LDA gives MgLu$_{2}$HfO$_{6}$ (R$\bar{3}$) a heat of formation of -3.61 eV per atom.

MGGAC predicts that Cd$_{4}$Zn$_{2}$S$_{3}$Se$_{3}$ (P3m1) has an orientationally averaged effective hole mass (harmonic average) of 0.551 m_e.

LDA+U+SOC predicts that MgTe (P4$_{2}$/mnm) has a lowest optical-branch frequency at the BZ center (negative for an imaginary mode) of 10.31 cm^-1.

HSE06@PBE predicts that CuAu-ordered Ga$_{0.5}$Al$_{0.5}$N (at 8 gigapascals) has a calculated band gap E$_{g}$ of 4.52 eV.

PBEsol gives ordered Sn$_{0.5}$Ge$_{0.125}$Si$_{0.375}$ (R3m) (+2.25% shear, axes [1$\bar{1}$00] and [0001]) an elastic strain energy of 1.047 meV atom⁻¹ and a shear stress of 0.558 GPa.

LDA gives Cu$_{2}$Ga$_{2}$Se$_{3}$S (C2) a ΔH$_{mix}$ relative to CuGaSe$_{2}$ (I$\bar{4}$2d) and CuGaS$_{2}$ (I$\bar{4}$2d) of 1.200 meV atom⁻¹.

r2SCAN predicts that SnPbGe$_{3}$Si$_{3}$ (Pm) (-1% isotropic strain within the (001) plane) (remark: without LO-TO splitting) has a highest-frequency Γ mode without LO–TO splitting of 400 cm^-1.

Experimentally, MnNi3 (Pm-3m) has a volume of 11.60 Å³/atom (diffraction). HSE12 predicts that MnNi$_{3}$ (R$\bar{3}$m) has an atomic volume of 11.7 Å³ per atom.

SevenNet-l3i5 (machine-learned potential) gives Y6PO12 (R-3) an atomic volume of 13.2 Å³ per atom.

PBEsol predicts that Rh7Pt (Fm-3m) has a lowest optical-branch frequency at the BZ center (negative for an imaginary mode) of 125.0 cm^-1, an electron-phonon coupling strength λ of 0.380 and a mean free path l$_{e}$ of conduction electrons at 300 K of 6.915 nm.

PET-MAD-S 1.6+D3(BJ) (machine-learned potential) gives In$_{2}$Ga$_{6}$Se$_{7}$S (P3m1) (+0.5% isotropic strain within the (0001) plane) a lowest optical-branch frequency at the BZ center (negative for an imaginary mode) of 12.57 cm^-1.

LDA gives BaSrCa2P2O (I4mm) (+0.5% uniaxial strain along [001]) an atomic volume of 23.3 Å³ per atom.

PBEsol predicts that Rb$_{3}$AlGa$_{2}$Bi$_{3}$H$_{3}$ (R3) has a G$_{Hill}$ of 13.81 GPa, a polycrystalline Young's modulus (Hill) of 34.61 GPa, a Γ-point frequency of the computational cell's topmost phonon branch of 1549 cm^-1, a ΔH$_{mix}$ relative to RbGaBiH (P3m1) and RbAlBiH (P3m1) of 2.048 meV atom⁻¹, a Poisson's ratio (Hill) of 0.253 and a longitudinal wave velocity of the polycrystalline aggregate of 2.792 km/s.

When Cd0.5Hg0.5O (C2/m) is measured, the volume is 15.04 Å³/atom (diffraction). HSE06 gives ordered Cd$_{0.5}$Hg$_{0.5}$O (P6$_{3}$/mmc) an atomic volume of 16.6 Å³ per atom.

PET-OMat-S (machine-learned potential) predicts that Al7P5Sb2 (R3m) has a K$_{0}$ of 68 GPa.

r2SCAN gives WPt$_{3}$ (P6$_{3}$/mmc) (remark: without LO-TO splitting) a highest-frequency Γ mode without LO–TO splitting of 193 cm^-1.